Simulation summary

Crystal & Space group & Method & Mean atomic volume [A^3/atom] & experiment \\
\hline
C4H8Cl2CuN2O4 & C2/c & r²SCAN+rVV10 & 10.3 & volume 10.62 Å³/atom (150 K, diffraction) \\
Ca6MgIn & I4/mmm & r2SCAN meta-GGA & 36.1 & - \\
Mg2RhGa6 & P-3m1 & r2SCAN meta-GGA & 17.1 & - \\
CaPd4Bi2 & P42/mnm & r2SCAN meta-GGA & 20.8 & - \\
Mg2AuIn2 & I4/mmm & r2SCAN meta-GGA & 21.6 & - \\
LaCoNi2 & R3m & r2SCAN meta-GGA & 17.6 & - \\
Gd2H4Te & R-3m & r2SCAN meta-GGA & 14.3 & - \\
FeCo2 & C2/m & r2SCAN meta-GGA & 11.2 & - \\